[LDA] HfLaNbO6 (space group P312): effective mass of electrons = 1.68 m_e
[HSE12] Bi2Cu2In3 (space group C2/m): atomic volume = 23.4 Å^3/atom
[r2SCAN] In3AlP3As (space group Pmm2), on the lattice of Ga3AlP3As: θD from the mean sound velocity = 284.8 K
[HSE06] Cs2HfPbSe4 (space group P2/m): calculated VBM–CBM gap = 1.25 eV
[HISS] C32H30O8S2 (space group P-1), at 1 GPa (remark: doubtful: the k-points may have missed a band edge, or a crossing of bands): effective mass of electrons = 3.56 m_e
[PET-OMat-S (machine-learned potential)] NbPV2 (space group Cmcm): atomic volume = 14.2 Å^3/atom
[AM05] molybdenum, -1.2% uniaxial strain parallel to [001]: atomic volume = 15.2 Å^3/atom [experimental value: unstrained Mo (Im-3m): volume = 15.57 Å³/atom (diffraction)]
[LDA] F6HgIr (space group R-3) (remark: doubtful: it includes the strain energy of another functional's geometry): E_f = -1.73 eV atom⁻¹
[PET-OMat-S (machine-learned potential)] Na2CrO4 (space group R-3), +0.5% biaxial strain in the (0001) plane: atomic volume = 16.6 Å^3/atom [experimental value: unstrained Na2CrO4 (Cmcm): volume = 13.84 Å³/atom (diffraction)]
[PBEsol] As4ReRh3 (space group Pm), (001) biaxial strain, ε = +1%: atomic volume = 15.5 Å^3/atom
[r2SCAN] CdNaRbTe2 (space group P2/m) (remark: doubtful: it includes the strain energy of another functional's geometry): total-energy difference E − E(ordered I-4m2) = -14.25 meV/atom
[HLE17] CsF2I (space group R-3m) (remark: doubtful): harmonic mean of the directional hole effective masses = 3.193 m_e
[PET-OMAD-S (machine-learned potential)] Pt3Rh2Zn3 (space group C222): Voigt–Reuss–Hill shear modulus = 66.89 GPa, aggregate Young's modulus Y (VRH) = 181.6 GPa, Hill-averaged Poisson ratio = 0.358, polycrystalline longitudinal sound velocity = 4.534 km s⁻¹, S-wave velocity of the polycrystalline material = 2.134 km s⁻¹, θD from the mean sound velocity = 297.1 K
[TASK] Li2SiWO6 (space group R-3), R-3 order with 100% unlike pairs: harmonic mean of the directional hole effective masses = 2.683 m_e
[r2SCAN] Al3As5Ga4P2 (space group Imm2): calculated smallest valence-to-conduction band gap at the same k-point = 1.670 eV
[PET-OMat-S (machine-learned potential)] ZrMoSi (space group I4/mmm): atomic volume = 17.2 Å^3/atom
[PBEsol] Cd4Pb6S5Se4Te (space group Pm), -4.5% strain along [100], no Poisson relaxation: longitudinal stress in uniaxial tension (+) or compression (−) = -4.926 GPa
[BEEF-vdW] CuPd3Pt2 (space group P4/mmm): average DOS within approximately ±0.2 eV of the Fermi level = 1.536 states/eV per atom
[r2SCAN] Br2I2Ir (space group Cmmm): calculated VBM–CBM gap = 0.00 eV
[PBEsol] CoRh3 (space group Pm-3m), +1.5% uniaxial strain parallel to [110]: mass density = 11.75 g/cm³, mean NN distance = 2.630 angstrom, d_min(Rh–first shell) = 2.630 angstrom, first-shell Rh bond distance (max.) = 2.672 angstrom, average strain perpendicular to the loading direction = -0.375 %
[HSE06] Ba2IrAl (space group R3m): E_f = -0.42 eV atom⁻¹
[r2SCAN] R-diniobium pentoxide: harmonic mean of the directional hole effective masses = 1.917 m_e
[optB88-vdW] Rb2H4AsPO8 (space group C2): calculated VBM–CBM gap = 4.36 eV
[SevenNet-l3i5 (machine-learned potential)] MoTi5ZrN7 (space group R3m): atomic volume = 10.1 Å^3/atom
[HSE06+D3] C5H8NO3PS (space group P21/c): atomic volume = 10.2 Å^3/atom [experimental value: volume = 10.40 Å³/atom (200 K, diffraction)]
[r²SCAN+D3(BJ)] C4Cl4S3 (space group P-1), (001) biaxial strain, ε = +1.5%: calculated smallest valence-to-conduction band gap at the same k-point = 2.079 eV
[HSE06] AlGa4InN6 (space group Cmmm), -0.8% uniaxial strain parallel to [001]: calculated VBM–CBM gap = 1.39 eV
[r²SCAN-L] Hf2Pd9Pt3Sc2 (space group Cm): average DOS within approximately ±0.4 eV of the Fermi level = 0.475 states/eV per atom
[PBEsol] Cu7W (space group Fm-3m), fixed WRh7 cell (remark: doubtful): net magnetization = 0.00 Bohr magnetons per atom
[PBEsol+SOC] B2DyFe3 (space group P6/mmm), +6.75% [11-20]/[0001] shear strain (remark: doubtful: a reported test of magnetic order or of stability may not show what is said of it): net magnetization = 1.18 Bohr magnetons per atom
[LAK] NbS4Se2Sn2 (space group P3m1) (remark: doubtful: it includes the strain energy of another functional's geometry): E_f = -0.40 eV atom⁻¹
[HSE06] Lu4InGaN2 (space group P-6m2): average DOS within approximately ±0.2 eV of the Fermi level = 0.373 states/eV per atom, Voigt–Reuss–Hill shear modulus = 70.50 GPa, aggregate Young's modulus Y (VRH) = 172.1 GPa, single-crystal elastic constant C11 = 195.2 GPa, single-crystal elastic constant C12 = 52.84 GPa, single-crystal elastic constant C13 = 57.03 GPa